Simulation summary

Compound  Space group  Case  Functional  Result  measured
AgFeOBr2  P2_1/c  -  a learned potential, harmonic, on a structure that the potential relaxed and DFT didn't  lowest optical phonon at Γ (negative if imaginary) by a learned potential 17 cm⁻¹; highest phonon at Γ without the LO shift by a learned potential 807 cm⁻¹; lowest phonon among the waves that double the cell (negative if imaginary) by a learned potential 10 cm⁻¹; most imaginary phonon (negative, or 0 if there is none) by a learned potential 0 cm⁻¹; top of the phonon spectrum by a learned potential 807 cm⁻¹; mean phonon frequency by a learned potential 188 cm⁻¹  -
Ba4Fe3O7  Immm  element: Fe  PET-OMat, harmonic (on a structure that the potential relaxed and DFT didn't)  lowest optical phonon at Γ (negative if imaginary) by a learned potential 49 cm⁻¹; highest phonon at Γ without the LO shift by a learned potential 473 cm⁻¹; lowest phonon among the waves that double the cell (negative if imaginary) by a learned potential 25 cm⁻¹; most imaginary phonon (negative, or 0 if there is none) by a learned potential 0 cm⁻¹; top of the phonon spectrum by a learned potential 500 cm⁻¹; mean phonon frequency by a learned potential 217 cm⁻¹  -
Rb3Na2Lu5O10  P-1  element: Na  a learned potential, harmonic, on a structure that the potential relaxed and DFT didn't  lowest optical phonon at Γ (negative if imaginary) by a learned potential 45 cm⁻¹; highest phonon at Γ without the LO shift by a learned potential 523 cm⁻¹; lowest phonon among the waves that double the cell (negative if imaginary) by a learned potential -19 cm⁻¹; most imaginary phonon (negative, or 0 if there is none) by a learned potential -19 cm⁻¹; top of the phonon spectrum by a learned potential 548 cm⁻¹  -
SrMo2O4  P2_1/m  element: Mo  PET-OMat, harmonic, on a structure that the potential relaxed and DFT didn't  lowest optical phonon at Γ (negative if imaginary) by a learned potential 75 cm⁻¹; highest phonon at Γ without the LO shift by a learned potential 541 cm⁻¹; lowest phonon among the waves that double the cell (negative if imaginary) by a learned potential 16 cm⁻¹; most imaginary phonon (negative, or 0 if there is none) by a learned potential 0 cm⁻¹; top of the phonon spectrum by a learned potential 586 cm⁻¹; mean phonon frequency by a learned potential 317 cm⁻¹  -
claudetite II (As2O3)  -  -  PET-MAD, harmonic (on a structure that the potential relaxed and DFT didn't)  lowest optical phonon at Γ (negative if imaginary) by a learned potential 18 cm⁻¹; highest phonon at Γ without the LO shift by a learned potential 817 cm⁻¹; lowest phonon among the waves that double the cell (negative if imaginary) by a learned potential -5 cm⁻¹; top of the phonon spectrum by a learned potential 821 cm⁻¹  highest zone-centre phonon = 814 cm⁻¹ (Raman)
Li3LaCrN3  R-3  -  PET-OMat, harmonic, on a structure that the potential relaxed and DFT didn't  lowest optical phonon at Γ (negative if imaginary) by a learned potential 80 cm⁻¹; highest phonon at Γ without the LO shift by a learned potential 738 cm⁻¹; lowest phonon among the waves that double the cell (negative if imaginary) by a learned potential 64 cm⁻¹; most imaginary phonon (negative, or 0 if there is none) by a learned potential 0 cm⁻¹; top of the phonon spectrum by a learned potential 738 cm⁻¹; mean phonon frequency by a learned potential 366 cm⁻¹  -
Li4Co5O10  C2/m  -  PET-OMat, harmonic, on a structure that the potential relaxed and DFT didn't  lowest optical phonon at Γ (negative if imaginary) by a learned potential 110 cm⁻¹; highest phonon at Γ without the LO shift by a learned potential 705 cm⁻¹; lowest phonon among the waves that double the cell (negative if imaginary) by a learned potential 49 cm⁻¹; most imaginary phonon (negative, or 0 if there is none) by a learned potential 0 cm⁻¹; top of the phonon spectrum by a learned potential 705 cm⁻¹; mean phonon frequency by a learned potential 400 cm⁻¹  -
ZnCN2  Cm  -  PET-MAD, harmonic (on a structure that the potential relaxed and DFT didn't)  lowest optical phonon at Γ (negative if imaginary) by a learned potential -133 cm⁻¹; highest phonon at Γ without the LO shift by a learned potential 2087 cm⁻¹; lowest phonon among the waves that double the cell (negative if imaginary) by a learned potential -133 cm⁻¹; most imaginary phonon (negative, or 0 if there is none) by a learned potential -133 cm⁻¹; top of the phonon spectrum by a learned potential 2182 cm⁻¹  -
I4O10  P-1  -  PET-MAD, harmonic (on a structure that the potential relaxed and DFT didn't)  lowest optical phonon at Γ (negative if imaginary) by a learned potential 56 cm⁻¹; highest phonon at Γ without the LO shift by a learned potential 859 cm⁻¹; lowest phonon among the waves that double the cell (negative if imaginary) by a learned potential 14 cm⁻¹; top of the phonon spectrum by a learned potential 876 cm⁻¹  I4O10 (P21/c): highest zone-centre phonon = 834 cm⁻¹ (Raman spectroscopy)
PbMgGe2O6  R-3  -  a learned potential, harmonic, on a structure that the potential relaxed and DFT didn't  lowest optical phonon at Γ (negative if imaginary) by a learned potential 54 cm⁻¹; highest phonon at Γ without the LO shift by a learned potential 757 cm⁻¹; lowest phonon among the waves that double the cell (negative if imaginary) by a learned potential 19 cm⁻¹; most imaginary phonon (negative, or 0 if there is none) by a learned potential 0 cm⁻¹; top of the phonon spectrum by a learned potential 955 cm⁻¹; mean phonon frequency by a learned potential 404 cm⁻¹  -
FeVO4  Cc  -  a learned potential, harmonic, on a structure that the potential relaxed and DFT didn't  lowest optical phonon at Γ (negative if imaginary) by a learned potential 120 cm⁻¹; highest phonon at Γ without the LO shift by a learned potential 846 cm⁻¹; lowest phonon among the waves that double the cell (negative if imaginary) by a learned potential 91 cm⁻¹; most imaginary phonon (negative, or 0 if there is none) by a learned potential 0 cm⁻¹; top of the phonon spectrum by a learned potential 868 cm⁻¹; mean phonon frequency by a learned potential 394 cm⁻¹  -
NaBaRh  Cmcm  -  PET-OMat, harmonic (on a structure that the potential relaxed and DFT didn't)  lowest optical phonon at Γ (negative if imaginary) by a learned potential 48 cm⁻¹; highest phonon at Γ without the LO shift by a learned potential 266 cm⁻¹; lowest phonon among the waves that double the cell (negative if imaginary) by a learned potential 13 cm⁻¹; most imaginary phonon (negative, or 0 if there is none) by a learned potential 0 cm⁻¹; top of the phonon spectrum by a learned potential 266 cm⁻¹; mean phonon frequency by a learned potential 93 cm⁻¹  -
Ir6PtB3  R3m  -  PET-MAD, harmonic, on a structure that the potential relaxed and DFT didn't  lowest optical phonon at Γ (negative if imaginary) by a learned potential -29 cm⁻¹; highest phonon at Γ without the LO shift by a learned potential 653 cm⁻¹; lowest phonon among the waves that double the cell (negative if imaginary) by a learned potential -29 cm⁻¹; most imaginary phonon (negative, or 0 if there is none) by a learned potential -29 cm⁻¹; top of the phonon spectrum by a learned potential 653 cm⁻¹  -
Ag3Sb  Cmcm  -  PET-MAD, harmonic (on a structure that the potential relaxed and DFT didn't)  lowest optical phonon at Γ (negative if imaginary) by a learned potential 38 cm⁻¹; highest phonon at Γ without the LO shift by a learned potential 151 cm⁻¹; lowest phonon among the waves that double the cell (negative if imaginary) by a learned potential 14 cm⁻¹; most imaginary phonon (negative, or 0 if there is none) by a learned potential 0 cm⁻¹; top of the phonon spectrum by a learned potential 152 cm⁻¹; mean phonon frequency by a learned potential 92 cm⁻¹  -
Co2O2(SO4)·3H2O  C2/c  -  a learned potential, harmonic, on a structure that the potential relaxed and DFT didn't  lowest optical phonon at Γ (negative if imaginary) by a learned potential -72 cm⁻¹; highest phonon at Γ without the LO shift by a learned potential 3769 cm⁻¹; lowest phonon among the waves that double the cell (negative if imaginary) by a learned potential -65 cm⁻¹; most imaginary phonon (negative, or 0 if there is none) by a learned potential -72 cm⁻¹; top of the phonon spectrum by a learned potential 3774 cm⁻¹  -
TlVI4  P2/c  -  a learned potential, harmonic, on a structure that the potential relaxed and DFT didn't  lowest optical phonon at Γ (negative if imaginary) by a learned potential -16 cm⁻¹; highest phonon at Γ without the LO shift by a learned potential 226 cm⁻¹; lowest phonon among the waves that double the cell (negative if imaginary) by a learned potential -16 cm⁻¹; most imaginary phonon (negative, or 0 if there is none) by a learned potential -16 cm⁻¹; top of the phonon spectrum by a learned potential 241 cm⁻¹  -
Mn5O8  C2/m  -  a learned potential, harmonic, on a structure that the potential relaxed and DFT didn't  lowest optical phonon at Γ (negative if imaginary) by a learned potential 180 cm⁻¹; highest phonon at Γ without the LO shift by a learned potential 668 cm⁻¹; lowest phonon among the waves that double the cell (negative if imaginary) by a learned potential 62 cm⁻¹; most imaginary phonon (negative, or 0 if there is none) by a learned potential 0 cm⁻¹; top of the phonon spectrum by a learned potential 689 cm⁻¹; mean phonon frequency by a learned potential 396 cm⁻¹  -
Li4PbO4  P-43m  -  a learned potential, harmonic, on a structure that the potential relaxed and DFT didn't  lowest optical phonon at Γ (negative if imaginary) by a learned potential 193 cm⁻¹; highest phonon at Γ without the LO shift by a learned potential 682 cm⁻¹; lowest phonon among the waves that double the cell (negative if imaginary) by a learned potential 64 cm⁻¹; most imaginary phonon (negative, or 0 if there is none) by a learned potential 0 cm⁻¹; top of the phonon spectrum by a learned potential 742 cm⁻¹; mean phonon frequency by a learned potential 407 cm⁻¹  -
Pb3O4  C2/m  -  PET-MAD, harmonic (on a structure that the potential relaxed and DFT didn't)  lowest optical phonon at Γ (negative if imaginary) by a learned potential 57 cm⁻¹; highest phonon at Γ without the LO shift by a learned potential 507 cm⁻¹; lowest phonon among the waves that double the cell (negative if imaginary) by a learned potential 21 cm⁻¹; most imaginary phonon (negative, or 0 if there is none) by a learned potential 0 cm⁻¹; top of the phonon spectrum by a learned potential 518 cm⁻¹; mean phonon frequency by a learned potential 236 cm⁻¹  Pb3O4 (minium, P42/mbc): highest zone-centre phonon = 548 cm⁻¹ (powder, 295 K, micro-Raman)
BaGeWN4  I-4  -  PET-MAD, harmonic (on a structure that the potential relaxed and DFT didn't)  lowest optical phonon at Γ (negative if imaginary) by a learned potential 81 cm⁻¹; highest phonon at Γ without the LO shift by a learned potential 1075 cm⁻¹; lowest phonon among the waves that double the cell (negative if imaginary) by a learned potential 19 cm⁻¹; most imaginary phonon (negative, or 0 if there is none) by a learned potential 0 cm⁻¹; top of the phonon spectrum by a learned potential 1077 cm⁻¹; mean phonon frequency by a learned potential 384 cm⁻¹  -
NaCaP  F-43m  -  a learned potential, harmonic, on a structure that the potential relaxed and DFT didn't  lowest optical phonon at Γ (negative if imaginary) by a learned potential 207 cm⁻¹; highest phonon at Γ without the LO shift by a learned potential 243 cm⁻¹; lowest phonon among the waves that double the cell (negative if imaginary) by a learned potential 116 cm⁻¹; most imaginary phonon (negative, or 0 if there is none) by a learned potential 0 cm⁻¹; top of the phonon spectrum by a learned potential 313 cm⁻¹; mean phonon frequency by a learned potential 190 cm⁻¹  -
Ba2Bi2Te2S3  P-4m2  -  a learned potential, harmonic, on a structure that the potential relaxed and DFT didn't  lowest optical phonon at Γ (negative if imaginary) by a learned potential -57 cm⁻¹; highest phonon at Γ without the LO shift by a learned potential 326 cm⁻¹; lowest phonon among the waves that double the cell (negative if imaginary) by a learned potential -57 cm⁻¹; most imaginary phonon (negative, or 0 if there is none) by a learned potential -57 cm⁻¹; top of the phonon spectrum by a learned potential 328 cm⁻¹  -
SrCo2H6  P-31m  -  a learned potential, harmonic, on a structure that the potential relaxed and DFT didn't  lowest optical phonon at Γ (negative if imaginary) by a learned potential 133 cm⁻¹; highest phonon at Γ without the LO shift by a learned potential 1418 cm⁻¹; lowest phonon among the waves that double the cell (negative if imaginary) by a learned potential 87 cm⁻¹; most imaginary phonon (negative, or 0 if there is none) by a learned potential 0 cm⁻¹; top of the phonon spectrum by a learned potential 1431 cm⁻¹; mean phonon frequency by a learned potential 792 cm⁻¹  -
RaCd2As2  I4/mmm  -  PET-MAD, harmonic (on a structure that the potential relaxed and DFT didn't)  lowest optical phonon at Γ (negative if imaginary) by a learned potential 32 cm⁻¹; highest phonon at Γ without the LO shift by a learned potential 161 cm⁻¹; lowest phonon among the waves that double the cell (negative if imaginary) by a learned potential 22 cm⁻¹; most imaginary phonon (negative, or 0 if there is none) by a learned potential 0 cm⁻¹; top of the phonon spectrum by a learned potential 191 cm⁻¹; mean phonon frequency by a learned potential 93 cm⁻¹  -
LiCaC2N  P1  -  PET-MAD, harmonic (on a structure that the potential relaxed and DFT didn't)  lowest optical phonon at Γ (negative if imaginary) by a learned potential 131 cm⁻¹; highest phonon at Γ without the LO shift by a learned potential 1908 cm⁻¹; lowest phonon among the waves that double the cell (negative if imaginary) by a learned potential 30 cm⁻¹; most imaginary phonon (negative, or 0 if there is none) by a learned potential 0 cm⁻¹; top of the phonon spectrum by a learned potential 1997 cm⁻¹; mean phonon frequency by a learned potential 485 cm⁻¹  -
Mn2CrF6  P42/mnm  -  a learned potential, harmonic, on a structure that the potential relaxed and DFT didn't  lowest optical phonon at Γ (negative if imaginary) by a learned potential -318 cm⁻¹; highest phonon at Γ without the LO shift by a learned potential 486 cm⁻¹; lowest phonon among the waves that double the cell (negative if imaginary) by a learned potential -317 cm⁻¹; most imaginary phonon (negative, or 0 if there is none) by a learned potential -318 cm⁻¹; top of the phonon spectrum by a learned potential 488 cm⁻¹  -
Y2C6Te3  P-3m1  element: C  PET-MAD, harmonic (on a structure that the potential relaxed and DFT didn't)  lowest optical phonon at Γ (negative if imaginary) by a learned potential 6 cm⁻¹; highest phonon at Γ without the LO shift by a learned potential 1496 cm⁻¹; lowest phonon among the waves that double the cell (negative if imaginary) by a learned potential -2 cm⁻¹; top of the phonon spectrum by a learned potential 1500 cm⁻¹  -
Na2Zn4O5  C2/m  -  PET-MAD, harmonic (on a structure that the potential relaxed and DFT didn't)  lowest optical phonon at Γ (negative if imaginary) by a learned potential 79 cm⁻¹; highest phonon at Γ without the LO shift by a learned potential 676 cm⁻¹; lowest phonon among the waves that double the cell (negative if imaginary) by a learned potential 48 cm⁻¹; most imaginary phonon (negative, or 0 if there is none) by a learned potential 0 cm⁻¹; top of the phonon spectrum by a learned potential 689 cm⁻¹; mean phonon frequency by a learned potential 289 cm⁻¹  -
Mg3Ni5Ga2H3  P4/mmm  element: H  a learned potential, harmonic, on a structure that the potential relaxed and DFT didn't  lowest optical phonon at Γ (negative if imaginary) by a learned potential 70 cm⁻¹; highest phonon at Γ without the LO shift by a learned potential 1574 cm⁻¹; lowest phonon among the waves that double the cell (negative if imaginary) by a learned potential 38 cm⁻¹; most imaginary phonon (negative, or 0 if there is none) by a learned potential 0 cm⁻¹; top of the phonon spectrum by a learned potential 1597 cm⁻¹; mean phonon frequency by a learned potential 376 cm⁻¹  -
Ag2ReCl6  R-3  element: Ag  PET-OMat, harmonic (on a structure that the potential relaxed and DFT didn't)  lowest optical phonon at Γ (negative if imaginary) by a learned potential 11 cm⁻¹; highest phonon at Γ without the LO shift by a learned potential 317 cm⁻¹; lowest phonon among the waves that double the cell (negative if imaginary) by a learned potential 6 cm⁻¹; most imaginary phonon (negative, or 0 if there is none) by a learned potential 0 cm⁻¹; top of the phonon spectrum by a learned potential 318 cm⁻¹; mean phonon frequency by a learned potential 138 cm⁻¹  -
CsInSnCl6  Pna2_1  -  a learned potential, harmonic, on a structure that the potential relaxed and DFT didn't  lowest optical phonon at Γ (negative if imaginary) by a learned potential 8 cm⁻¹; highest phonon at Γ without the LO shift by a learned potential 337 cm⁻¹; lowest phonon among the waves that double the cell (negative if imaginary) by a learned potential -4 cm⁻¹; top of the phonon spectrum by a learned potential 345 cm⁻¹  -
ScCrF6  Imma  -  PET-OMat, harmonic (on a structure that the potential relaxed and DFT didn't)  lowest optical phonon at Γ (negative if imaginary) by a learned potential 85 cm⁻¹; highest phonon at Γ without the LO shift by a learned potential 586 cm⁻¹; lowest phonon among the waves that double the cell (negative if imaginary) by a learned potential 36 cm⁻¹; most imaginary phonon (negative, or 0 if there is none) by a learned potential 0 cm⁻¹; top of the phonon spectrum by a learned potential 647 cm⁻¹; mean phonon frequency by a learned potential 294 cm⁻¹  -